{"compound": "chalcopyrite CuAlS2 (110)", "system": "7.5 Å thick film", "method": "GGA-PBEsol", "electron affinity [eV]": 3.80}
{"compound": "Bi2Sb2Te5Se", "system": "two-dimensional crystal", "method": "HSE", "remark": "doubtful", "electron affinity [eV]": 4.34}
{"compound": "hexagonal tungsten sulfide (WS2)", "space_group": "P6_3/mmc", "system": "two-dimensional crystal, layer count 2", "experimental value": "WS2 (R3m): electron affinity = 3.62 eV (film, 1 layer, inverse photoemission with UPS)", "method": "HSE", "electron affinity [eV]": 3.75}
{"compound": "monoclinic GeBiSbTe4", "space_group": "P2_1/m", "system": "two-dimensional crystal, layer count 2", "method": "HSE06@PBE", "electron affinity [eV]": 4.00}
{"compound": "zinc-blende BeS (110)", "system": "10.3 Å thick film", "method": "SCAN", "electron affinity [eV]": 3.36}
{"compound": "cristobalite-like GeSe2 (110)", "space_group": "I-42d", "system": "10.2 Å thick film", "method": "HSE06@PBE", "electron affinity [eV]": 4.38}
{"compound": "wurtzite ZnSe (10-10)", "space_group": "P6_3mc", "system": "7.0 Å thick film", "experimental value": "ZnSe (F-43m): electron affinity = 4.09 eV (300 K)", "method": "GGA-PBE", "electron affinity [eV]": 3.89}
{"compound": "rhombohedral ordered InP0.5As0.5 (11-20)", "space_group": "R3m", "system": "4.3 Å thick film", "method": "HSE", "electron affinity [eV]": 3.29}
{"compound": "SiO2", "space_group": "Cc", "system": "(010) surface, 13.2 Å film", "experimental value": "SiO2 (phase not stated): electron affinity = 0.9 eV", "method": "LDA", "electron affinity [eV]": 5.30}
{"compound": "rock-salt CaSe (001)", "space_group": "Fm-3m", "system": "14.9 Å thick film", "experimental value": "CaSe (Fm-3m): electron affinity = 2.32 eV (temperature dependence of conductivity and thermionic emission)", "method": "BLYP", "electron affinity [eV]": 2.31}
{"compound": "orthorhombic ordered Ge0.5Si0.5O2 (010)", "space_group": "Cmmm", "system": "12.3 Å thick film", "method": "GGA-PBEsol", "electron affinity [eV]": 5.49}
{"compound": "CaSnF2I2", "space_group": "P4mm", "system": "sheet, 2 layers", "method": "rev-vdW-DF2", "remark": "doubtful", "electron affinity [eV]": 3.85}
{"compound": "In4TeS3", "system": "sheet", "method": "GGA-PBE", "remark": "doubtful", "electron affinity [eV]": 3.82}
{"compound": "tetragonal ordered Ga0.5Al0.5P (100)", "space_group": "P-4m2", "system": "13.6 Å thick film", "method": "HSE06@PBE", "electron affinity [eV]": 4.19}
{"compound": "trigonal platinum sulfide (PtS2)", "space_group": "P-3m1", "system": "two-dimensional crystal, layer count 2", "method": "LDA+SOC", "electron affinity [eV]": 4.97}
{"compound": "orthorhombic hafnium oxide (HfO2)", "space_group": "Pca2_1", "system": "(100)-oriented surface, 10.5 Å thick film", "experimental value": "HfO2 (phase not stated): electron affinity = 2.5 eV", "method": "HSE03", "electron affinity [eV]": 2.65}